Computed values

Calculations on LaIrPt (space group P-6m2) with DFT-HSE06 yield a calculated band gap of 0.00 eV. Calculations on Ga₃AlN₄ (space group Amm2) (-1.5% [001] uniaxial strain) with DFT-HSE06 yield a calculated smallest direct gap of 3.546 eV. Experiment gives Ga3AlN4 (alloy, P63mc) a band gap of 3.95 eV (film, 106 nm, 300 K, spectroscopic ellipsometry). With r2SCAN+D3(BJ), we obtain for CO₂ (space group Pa-3) (at 2 GPa) (remark: without LO-TO splitting) a top optical phonon of 2406 cm⁻¹. Experiment gives CO2 (alpha-CO2 (cubic), Pa-3) a highest zone-centre phonon of 2344 cm⁻¹ (film, 65 K, infrared transmission spectroscopy). With PET-OMAD-S (machine-learned potential), we obtain for V₂Ru₃Zn (space group P4/mmm) (remark: without LO-TO splitting) a top optical phonon of 318 cm⁻¹. With rev-vdW-DF2, we obtain for MnP-type VS a density of states within about 0.4 eV of the Fermi level of 0.880 states/eV per atom. With DFT-HSE06, we obtain for LaRuIrP₂ (space group I-4m2) a calculated band gap of 0.00 eV. With DFT-r2SCAN, we obtain for ferroelectric LiTaO3 (space group R3c) (at 10 GPa) a volume of 9.9 Å³ per atom. Experiment gives LiTaO3 (R3c) at ambient pressure a volume of 10.57 Å³/atom (293 K, diffraction). Calculations on BeZn2CdSe4 (space group P-42m) with DFT-r2SCAN yield a lowest optical phonon at the zone centre (negative if imaginary) of 59.29 cm⁻¹, a mean electronic relative permittivity of 6.237 and a long-wavelength refractive index (mean over directions) of 2.497.